Computed values

When the half-Heusler ScNiSb(110) surface (t_film = 14.9 Å) is calculated with PBEsol, the valence band maximum below the vacuum level is 3.92 eV.

We ran RPBE on the GeSi5(100) surface in I-4m2 (7.8-Å-thick slab passivated with hydrogen) and found that its valence band maximum below the vacuum level is 4.69 eV.

When the CdTe(110) surface (t_film = 14.0 Å) is calculated with PW91, the valence band maximum below the vacuum level is 5.29 eV. In experiments on the (110) surface of CdTe (F-43m), the ionisation energy is 5.8 eV ((110) face).

We ran PBEsol+D3 on the Sn2F3I(110) surface in Cmcm (t_film = 8.1 Å) and found that its valence band maximum below the vacuum level is 5.52 eV.

We ran PBE0@PBE on a two-dimensional crystal of GeS and found that its valence band maximum below the vacuum level is 5.94 eV.

We ran PBE on the InAl2As3(11-20) surface in P3m1 (t_film = 8.2 Å) and found that its valence band maximum below the vacuum level is 5.22 eV.

We ran PBE on the rock salt SnTe(110) surface (t_film = 4.5 Å) and found that its valence band maximum below the vacuum level is 4.59 eV.

When the WZ InP(10-10) surface (t_film = 7.3 Å) is calculated with HSE06@PBE, the valence band maximum below the vacuum level is 5.60 eV. Experimentally, InP (F-43m) has an ionisation energy of 5.7 eV (sum of gap and electron affinity).

We ran PBE on the NaBiF4(11-20) surface in R-3m (t_film = 8.0 Å) and found that its valence band maximum below the vacuum level is 6.40 eV.

When a two-dimensional crystal of BiAs2SbSe3Te3 is calculated with HSE06 (remark: doubtful), the valence band maximum below the vacuum level is 5.54 eV.

We ran RPBE on the In2BAs3(100) surface in Imm2 (t_film = 5.9 Å) and found that its valence band maximum below the vacuum level is 4.69 eV.

We ran r2SCAN on the YIn2N3(010) surface in Immm (t_film = 9.7 Å) and found that its valence band maximum below the vacuum level is 4.15 eV.